DFT results

* ordered Ni3Ge0.5Si0.5 [P4/mmm, #123]: DFT (PBEsol) V/N 10.7 Å3/atom
* CSi5 [P3m1, #156], at 3 GPa: RPBE DOS within ~0.2 eV of E_F 0.127 states/eV per atom
* Al5Cu3Co2 [P4/mmm, #123]: DFT (r2SCAN) (remark: doubtful: the k-mesh, or the interpolation on it, may be too coarse) DOS within ~0.2 eV of E_F 0.250 states/eV per atom, spin polarization near E_F 13.42 %
* HfSiO4 [Pmma]: PET-OMAD-S (machine-learned potential) V/N 22.7 Å3/atom; vs observed: HfSiO4 (I41/amd): volume 10.73 Å³/atom (diffraction)
* marcasite-type ruthenium diarsenide [Pnnm, #58]: WC V/N 16.7 Å3/atom; vs observed: volume 16.61 Å³/atom (diffraction)
* Al2Ga5SbAs6 [R3m, #160]: DFT (PBEsol) density ρ 4.880 g cm⁻³, average nearest-neighbour interatomic distance 2.467 Å, lattice parameter a 4.058 Å, lattice parameter c 69.71 Å, ⟨d_NN⟩ (Sb site, 4-fold coordination) 2.596 Å
* IrRuTi2O8 [Cmm2, #35], -1% uniaxial strain along [010]: DFT (PBE) net magnetic moment μ 0.07 μB/atom
* Ge3N2O3 [Cmc2_1, #36]: MACE-MPA-0 (machine-learned potential) lowest optical-branch frequency at the BZ center (negative for an imaginary mode) 74.11 1/cm
* HfSn3S8 [R-3m], -1% uniaxial strain along [1-100]: PET-OMat-S+D3(BJ) (machine-learned potential) elastic strain energy 0.451 meV/atom, tension-positive uniaxial stress -0.656 GPa
* ordered Ga0.875Al0.125P [P3m1, #156]: revPBE effective mass of electrons 0.17 m₀
* PbCaZrNbO6 [F-43m]: DFT (PBEsol) calculated band gap 0.00 eV
* Ge2V2Te5 [P-3m1]: DFT (LDA) net magnetic moment μ 0.45 μB/atom
* rock-salt LiCl [Fm-3m], +1.6% uniaxial strain along [001], other dimensions held: HSE06@PBE calculated lowest direct bandgap 7.747 eV; vs observed: unstrained LiCl (rock salt, Fm-3m): band gap 9.4 eV (mostly low-temperature values)
* Sn3In3Lu2 [Pmm2, #25]: DFT (PBE) formation energy per atom -0.33 eV atom⁻¹
* MgCdZnO3 [P3m1], +1% biaxial strain in the (0001) plane: DFT (r2SCAN) (remark: without LO-TO splitting) ω_max(Γ) 623 1/cm
* NiAs-type SnPt [P6_3/mmc, #194], -0.5% uniaxial strain along [0001]: DFT (r2SCAN) V/N 20.3 Å3/atom; vs observed: unstrained SnPt (P63/mmc): volume 19.81 Å³/atom (diffraction)
* Ni2CoB3 [C2/m, #12], at 3 GPa: DFT (PBEsol) V/N 7.7 Å3/atom
* WTiSi2 [Pmc21], -0.75% uniaxial strain along [010]: DFT (r2SCAN) lattice parameter a 3.919 Å, b lattice parameter 4.794 Å, lattice parameter c 6.069 Å, density ρ 8.386 g cm⁻³, average nearest-neighbour interatomic distance 2.474 Å, shortest W nearest-neighbour distance 2.502 Å
* CrSSe [P3m1], -0.5% biaxial strain in the (0001) plane: rev-vdW-DF2 DOS within ~0.4 eV of E_F 0.606 states/eV per atom, spin polarization near E_F 75.04 %, maximum site-projected spin moment 2.403 Bohr magnetons, elastic strain energy 0.382 meV/atom, average of the two in-plane principal stresses (tension taken as positive) -0.685 GPa
* scandia [R-3c, #167], +1% uniaxial strain along [0001]: DFT (PBEsol) elastic strain energy 0.649 meV/atom, tension-positive uniaxial stress 1.997 GPa
* Pb2HfTiO6 [Amm2]: mBJ harmonic mean of the directional hole effective masses 0.621 m₀
* ordered In0.5Ga0.5N [R-3m, #166]: DFT (PBE) effective mass of electrons 0.29 m₀
* NiHfSi2 [Pmn2_1, #31], +0.75% biaxial strain in the (001) plane: DFT (LDA) DOS within ~0.2 eV of E_F 0.294 states/eV per atom
* SnIn [P6_3/mmc, #194]: DFT (PBEsol) (remark: doubtful: the k-mesh, or the interpolation on it, may be too coarse) DOS within ~0.2 eV of E_F 0.546 states/eV per atom, Fermi-surface average of v_F 10.82 10⁵ m/s
* LiNa5S6 [Amm2, #38]: DFT (r2SCAN) effective mass of electrons 0.35 m₀
* ordered InP0.5As0.5 [P-4m2, #115], +1.6% biaxial strain in the (110) plane: DFT (PBEsol) V/N 27.0 Å3/atom
* ordered Na0.8Li0.2H [I4/mmm, #139]: DFT (r2SCAN) incompressibility 26 GPa
* GaInO3 [Cm, #8]: DFT (PBE) effective mass of electrons 0.18 m₀
* Sr2NaCBr [P4mm, #99], +1.5% uniaxial strain along [100], other dimensions held: DFT (LDA) DOS within ~0.2 eV of E_F 0.346 states/eV per atom
* ordered Ba0.5Ca0.5TiO3 [Amm2, #38]: DFT (LDA) harmonic mean of the directional hole effective masses 1.283 m₀
* PtPdI4 [Pc, #7]: DFT (PBEsol) incompressibility 13 GPa
* TiNbRu2 [P4/mmm], -0.75% uniaxial strain along [110]: DFT (PBEsol) (remark: without LO-TO splitting) ω_max(Γ) 299 1/cm